VSnS$_4$ in #10 by LDA (remark: not the ground state) → DOS within ~0.4 eV of E$_F$ 0.540 states/eV per atom, maximum atom-resolved spin moment 0.653 Bohr magnetons
WGe in #198 by r2SCAN → atomic volume 15.4 Å³/atom
W2Mo2SeTe7 in Pm, neutral Te vacancy (site 6 of 7), 24-atom cell by PBE+D3(BJ) → DOS within ~0.4 eV of E$_F$ 0.350 states/eV per atom
CoNiB in #46, (010) facet, thickness t = 4.9 Å by r2SCAN → net magnetic moment μ 0.46 Bohr magnetons per atom
In4AlAs5 in R3m by PET-MAD-S 1.6 (machine-learned potential) → arithmetic mean of the Voigt and Reuss shear moduli 26.93 GPa, Hill-averaged Young's modulus 70.02 GPa, second-order elastic constant C$_{11}$ 99.44 GPa, second-order elastic constant C$_{12}$ 40.76 GPa, second-order elastic constant C$_{13}$ 33.27 GPa, second-order elastic constant C$_{33}$ 111.5 GPa
Cs4AgAu3O4 in Fmm2, Pb substituting for Au (site 1 of 2), 1 in 9 by r2SCAN → unit-cell edge length a 6.174 Å, unit-cell edge length b 14.88 Å, c 14.46 Å, mean dopant-site bond length (CN = 2) 2.214 Å, relative change in mean atomic volume 2.450 %
InGa5P2As4 in P3m1, neutral Ga vacancy (site 2 of 5), 36-atom cell, from the pure elements by WC (remark: doubtful: it includes the strain energy of another functional's geometry) → formation energy E$_f$ 2.97 eV
TiCuAl$_3$ in #156, (11$\bar{2}$0) facet, thickness t = 4.2 Å by PBEsol → DOS within ~0.2 eV of E$_F$ 0.775 states/eV per atom
rock-salt InN in Fm-3m by PBEsol → atomic volume 12.6 Å³/atom; vs measured: InN (P63mc): volume 15.39 Å³/atom (diffraction)
Mg3Zn5O8 in P3m1, Ag substituting for Zn (site 5 of 5), 1 in 15 by PBEsol → unit-cell edge length a 3.270 Å, c 20.72 Å, mean dopant-site bond length (CN = 4) 2.213 Å, relative change in mean atomic volume 1.108 %
YAl$_4$N$_5$ in #12, (100) facet, thickness t = 17.4 Å by r2SCAN → valence band maximum below the vacuum level 5.47 eV
ZrO$_2$ (zirconia) in #137 by HSE06@PBE → calculated VBM–CBM gap 6.07 eV; vs measured: band gap 5.8 eV (tetragonal)
beta-manganese dioxide in #136, (100) facet, thickness t = 6.7 Å by PBE (remark: not the ground state; doubtful) → electron spin polarization in an energy window around E$_F$ 97.61 %
PdSe (palladium(II) selenide) in #164, Cu$_{Pd}$, 1 of 18 replaced by SevenNet-0 (machine-learned potential) → energy of substitution 0.43 eV
ScTaMnCo in #99, (110) facet, thickness t = 4.3 Å by PBE (remark: doubtful) → DOS within ~0.2 eV of E$_F$ 1.181 states/eV per atom
Ga$_3$Al$_4$P$_7$ in #160, V$_{Ga}^{0}$ (site 2 of 3), supercell size: 42 atoms, reference: pure elements by r2SCAN (remark: doubtful: it includes the strain energy of another functional's geometry) → formation energy E$_f$ 5.08 eV